* Al$_{2}$AsP (R3m, No. 160): GGA-PBE computed band gap 1.38 eV
* GaIn$_{3}$Sb$_{4}$ (Cm, No. 8), (001)-plane biaxial strain: -1.5%: PBEsol+D3(BJ) computed band gap 0.00 eV
* wurtzite BN, -1% [1$\bar{1}$00] uniaxial strain: HSE06@PBE computed band gap 6.46 eV [lab value: unstrained BN (hexagonal, P63/mmc): band gap = 6.4 eV (approximate)]
* MgH$_{2}$ (Imma, No. 74), initial space group C2/m: PBE0+D3(BJ) computed band gap 4.78 eV
* tetragonal PbTiO3 (P4mm): SCAN computed band gap 2.10 eV
* BSb (P6$_{3}$/mmc, No. 194): rev-vdW-DF2 computed band gap 0.00 eV
* cubic LiI, under 4 GPa: r²SCAN (remark: doubtful) computed band gap 5.09 eV [lab value: LiI (Fm-3m) at ambient pressure: band gap = 5.9 eV]
* SnGeSe$_{4}$, 2D sheet, strained +1.2% along both in-plane axes: GGA-PBE computed band gap 0.33 eV
* FePt$_{3}$ (P4/mmm, No. 123), (001)-plane biaxial strain: +2.4%: PW91 computed band gap 0.00 eV
* hexagonal LiO (P63/mmc): GGA-PBE computed band gap 2.04 eV [lab value: optical gap = 3.0 eV (powder, 295 K, UV/Vis diffuse reflectance)]
* wurtzite CdSe (P6$_{3}$mc, No. 186): r2SCANh computed band gap 1.57 eV [lab value: band gap = 1.75 eV (wurtzite, 298 K)]
* BaAl2HfO6 (Imm2): AM05 computed band gap 3.80 eV
* Al$_{2}$NiNb (I$\bar{4}$m2, No. 119), sheared by +4.5% between the [110] and [001] axes: GGA-PBE computed band gap 0.00 eV
* In$_{2}$S$_{3}$ (R$\bar{3}$m, No. 166), (0001)-plane biaxial strain: +0.75%: HSE06@PBE computed band gap 1.20 eV [lab value: unstrained In2S3 (β, I41/amd): band gap = 2.1 eV (indirect)]
* cubic NbCaO$_{3}$, at the lattice parameters of SrNbO$_{3}$: r²SCAN computed band gap 0.00 eV
* Hg$_{3}$Cd$_{3}$S$_{4}$Se$_{2}$ (Cm, No. 8), +1.6% axial strain along [100] at fixed cross-section: GGA-PBE computed band gap 0.00 eV
* Sn$_{2}$CuAu (Pnnm, No. 58): DFT-LDA computed band gap 0.00 eV
* Y5Si3Ge (P63/mcm): HSEsol computed band gap 0.00 eV
* CaAu3 (I4/mmm): GGA-PBEsol computed band gap 0.00 eV
* Sn$_{4}$Se$_{3}$S (Pm$\bar{3}$m, No. 221), at the lattice parameters of Pb$_{4}$Se$_{3}$S: GGA-PBEsol computed band gap 0.00 eV [lab value: unstrained Sn4Se3S (alloy, Pnma): band gap = 0.94 eV (300 K)]
* Ta$_{2}$MgO$_{6}$ (P4$_{2}$/mnm, No. 136): GGA-PBEsol computed band gap 2.88 eV [lab value: optical gap = 4.28 eV (at an unstated temperature, from the absorption edge in transmission, on a single crystal)]
* 6H-CdI2 (P-3m1): r²SCAN computed band gap 2.58 eV [lab value: CdI2 (phase not stated): band gap = 3.5 eV]
* Zn$_{3}$CdSe$_{4}$ (P3m1, No. 156), at the lattice parameters of CdZn$_{3}$S$_{4}$: GGA-PBE computed band gap 1.17 eV [lab value: Zn3CdSe4 (alloy, F-43m): band gap = 2.46 eV (film, 15 K, photoluminescence)]
* W$_{2}$SSe$_{3}$ (P3m1, No. 156): GW (G0W0 from PBE) computed band gap 1.12 eV
* InAlAsP (Pmm2), +2% uniaxial strain along [100], other dimensions held: PBE0@PBE computed band gap 2.18 eV
* PtSnS$_{3}$Se (P3m1, No. 156), (0001)-plane biaxial strain: -1.6%: GW (G0W0 from PBE) computed band gap 1.19 eV
* AlBN$_{2}$ (P$\bar{6}$m2, No. 187): rev-vdW-DF2 computed band gap 2.34 eV
* Zr2CN (P4/mmm), at 8 GPa: GGA-PBEsol computed band gap 0.00 eV
* ZrHf$_{3}$O$_{8}$ (Amm2, No. 38), (100)-plane biaxial strain: +1.6%: PBE0@PBE computed band gap 7.11 eV
* MoW$_{3}$S$_{8}$ (Imm2, No. 44), (010)-plane biaxial strain: -1%: GGA-PBE computed band gap 0.88 eV [lab value: Mo0.25W0.75S2 (alloy, P63/mmc): band gap = 2.27 eV (1 layer, 300 K, scanning tunnelling spectroscopy)]
* AuAg7InSn (Pm), -0.8% uniaxial strain along [001]: optB88-vdW computed band gap 0.00 eV
* CdHfO3 (C2/m): mBJ computed band gap 4.58 eV